Computed values

When chalcopyrite CuInS2 is calculated with revTPSS, the unit-cell parameter a is 5.526 Å and the cell parameter along the c axis is 11.164 Å. Experiment gives it a = 5.52, c = 11.06 Å (chalcopyrite).
When GaV4S8 (F-43m) is calculated with OFR2, the unit-cell parameter a is 9.581 Å. Experimentally, it has a = 9.661 Å (diffraction).
When L21 GeRu2V is calculated with rev-vdW-DF2, the mean atomic volume is 13 Å³/atom.
When eulytine (Bi4O12Si3) is calculated with vdW-DF-cx, the aggregate shear modulus is 53.7 GPa, the E_iso is 127 GPa, the Poisson's ratio of a randomly oriented polycrystal is 0.188, the C11 is 146 GPa, the C12 is 28.9 GPa and the C13 is 28.9 GPa.
We ran PET-OMat, harmonic, on a structure that the potential relaxed and DFT didn't on Ge (remark: the same as without the splitting, since it has no polar mode) and found that its ω_max(Γ) with LO-TO splitting is 277 cm-1. Experiment gives it a zone-centre LO phonon of 298 cm⁻¹ (diamond, 290 K).
When cubic platinum arsenide (PtAs2) (Pa-3) is calculated with revPBE, the aggregate shear modulus is 80.9 GPa, the E_iso is 201 GPa, the Poisson's ratio of a randomly oriented polycrystal is 0.242, the C11 is 279 GPa, the C12 is 55.2 GPa and the C13 is 55.2 GPa.
We ran DFT-PBEsol on PdSn2 (I41/acd) and found that its E_form is -0.4 eV per atom. When it is measured, the formation enthalpy is -150 kJ/mol (at 300 K, by direct drop calorimetry).
When monoclinic Br2Hg3Se2 (C2/m) is calculated with HSE06+D3, the calculated E_g (direct) is 2.38 eV. Measurements on it find a band gap of 2.22 eV (direct).
When orthorhombic barium gadolinium zinc oxide (BaGd2ZnO5) (Pnma) is calculated with r2SCAN0, the mean atomic volume is 14 Å³/atom. Experiment gives BaGd2ZnO5 (Pnma) a volume of 14.34 Å³/atom (diffraction).
We ran RPBE on alpha-IrLi2O3 (C2/m) and found that its bulk modulus K is 110 GPa. In the lab, it shows a bulk modulus of 106 GPa (single crystal, synchrotron single-crystal XRD to 3.8 GPa).
We ran DFT-HSE06 on monoclinic AsNb2Rb3Se11 (Cc) and found that its calculated band gap is 2.0 eV.
When orthorhombic CaO6Ta2 is calculated with DFT (LDA), the mean atomic volume is 12 Å³/atom. Measurements on it find a volume of 12.41 Å³/atom (diffraction).
We ran DFT (LDA) on AgInTe2 (I-42d) and found that its mean atomic volume is 32 Å³/atom. In experiments on it, the volume is 33.02 Å³/atom (diffraction).
We ran an optimally tuned hybrid with spin-orbit coupling on chalcopyrite AgGaSe2 (on the r2SCAN structure) and found that its calculated band gap is 1.7 eV. As measured, it has a band gap of 1.83 eV (direct).
We ran PBEsol, at 300 K with vibrations, on the crystal relaxed again in that on face-centered tetragonal In and found that its mean atomic volume is 26 Å³/atom. Experiment gives it a volume of 25.49 Å³/atom (diffraction).
When trigonal intermetallic CaMg2Bi2 (P-3m1) is calculated with SCAN, the unit-cell parameter a is 4.745 Å and the cell parameter along the c axis is 7.646 Å. In the lab, it shows a = 4.73, c = 7.68 Å (Al2CaSi2 type, X-ray diffraction).